Ca2C3 (C2/m): theory against experiment

Bulk modulus
- calculated, r²SCAN+rVV10: 88 GPa
- calculated, PBEsol: 85.81 GPa
- calculated, r2SCAN: 85 GPa
- measured: 84 GPa (monoclinic C2/m, synchrotron powder XRD on decompression)